First-principles data

| formula | symmetry | case | theory | remark | ω_max(Γ) [cm⁻¹] | experiment |
|---|---|---|---|---|---|---|
| Mg5ZnO6 | Cmmm, No. 65 | -0.5% biaxial strain in the (001) plane | DFT (PBEsol) | without LO-TO splitting | 568 | - |
| LiMg2Pt | Fm-3m, No. 225 | +1% biaxial strain in the (111) plane | PET-OMAD-S (machine-learned potential) | without LO-TO splitting | 364 | - |
| hcp Au | - | - | PET-OMat-S (machine-learned potential) | without LO-TO splitting | 135 | - |
| YSc2In2N5 | Imm2, No. 44 | -2% biaxial strain in the (001) plane | DFT-LDA | without LO-TO splitting | 618 | - |
| ZrTe2 | - | 2D form, on the lattice of TiTe2 | r2SCAN meta-GGA | without LO-TO splitting | 234 | - |
| Li2ZrF6 | P-31m, No. 162 | - | DFT (PBEsol) | without LO-TO splitting | 571 | - |
| PbSi2N4 | Cc, No. 9 | - | PET-OMAD-S (machine-learned potential) | without LO-TO splitting | 995 | - |
| RbTl2Bi | Fm-3m | on the lattice of KTl2Bi | SevenNet-0 (machine-learned potential) | without LO-TO splitting | 81 | - |
| SbAlNP | P3m1 | - | r2SCAN meta-GGA | without LO-TO splitting | 595 | - |
| L12 PaIr3 | - | +1.2% biaxial strain in the (001) plane | PET-MAD-S 1.6 (machine-learned potential) | without LO-TO splitting | 159 | - |
| In4PNSb2 | Pmm2, No. 25 | - | PET-OMat-S (machine-learned potential) | without LO-TO splitting | 334 | - |
| MgZnSe2 | R-3m, No. 166 | at 0.5 GPa | PET-MAD-S 1.6 (machine-learned potential) | without LO-TO splitting | 278 | - |
| Ba3CdV2O9 | P-3m1, No. 164 | - | SevenNet-0 (machine-learned potential) | without LO-TO splitting | 761 | - |
| WSeTe | - | 2D form, +2% biaxial strain in its plane | DFT (PBEsol) | without LO-TO splitting | 277 | - |
| TiTaRuCo | P4mm | - | DFT (PBE) | without LO-TO splitting | 289 | - |
| MoSeTe | - | 2D form | DFT (PBE) | without LO-TO splitting | 316 | - |
| C11b HfPd2 | - | +1.6% biaxial strain in the (001) plane | DFT (PBE) | without LO-TO splitting | 186 | - |
| WMo2 | P-3m1, No. 164 | +1% biaxial strain in the (0001) plane | r2SCAN meta-GGA | without LO-TO splitting | 234 | - |
| CuAu-I ordered InGaAs2 | - | - | DFT (PBE) | without LO-TO splitting | 229 | - |
| SrZrN2 | R-3m, No. 166 | -2.4% biaxial strain in the (0001) plane, other dimensions held | BLYP | without LO-TO splitting | 599 | - |
| Pb2GeSSe2 | Immm, No. 71 | - | MACE-MPA-0 (machine-learned potential) | without LO-TO splitting | 194 | - |
| Zn6S2Se3Te | P3m1, No. 156 | - | MACE-MPA-0 (machine-learned potential) | without LO-TO splitting | 296 | - |
| RbSbP2 | Fd-3m, No. 227 | - | DFT (PBEsol) | without LO-TO splitting | 344 | - |
| SnSi5 | Imm2, No. 44 | -1% biaxial strain in the (001) plane | DFT (PBEsol) | without LO-TO splitting | 504 | - |
| WTiSe4 | P-6m2, No. 187 | - | GFN1-xTB (tight binding) | doubtful: it relaxed to a cell whose proportions differ from the given one's by over 8%; without LO-TO splitting | 294 | - |
| Ge2Si | C2/m | -0.5% biaxial strain in the (001) plane | Tersoff (force field) | without LO-TO splitting | 504 | - |
| NaGa4 | I4/mmm | +0.5% uniaxial strain along [001] | DFT (PBEsol) | without LO-TO splitting | 245 | - |
| CaF2-type NiSi2 | - | - | DFT-LDA | without LO-TO splitting | 336 | - |
| AlBN2 | R3m, No. 160 | +1% uniaxial strain along [0001], other dimensions held | DFT (PBEsol) | without LO-TO splitting | 1001 | - |
| ScGa2AlN4 | P-42m, No. 111 | at 8 GPa | DFT (PBEsol) | without LO-TO splitting | 722 | - |
| AlSb | F-43m, No. 216 | at 3 GPa | revTPSS | without LO-TO splitting | 329 | AlSb (F-43m) at ambient pressure: highest zone-centre phonon = 319 cm⁻¹ (infrared reststrahlen reflectivity) |
| SiGe | Ama2, No. 40 | +1.5% shear strain between [001] and [010] | DFT (PBE) | without LO-TO splitting | 459 | Si0.5Ge0.5 (diamond-type random alloy, Fd-3m): highest zone-centre phonon = 490 cm⁻¹ (film, 300 K, Raman scattering) |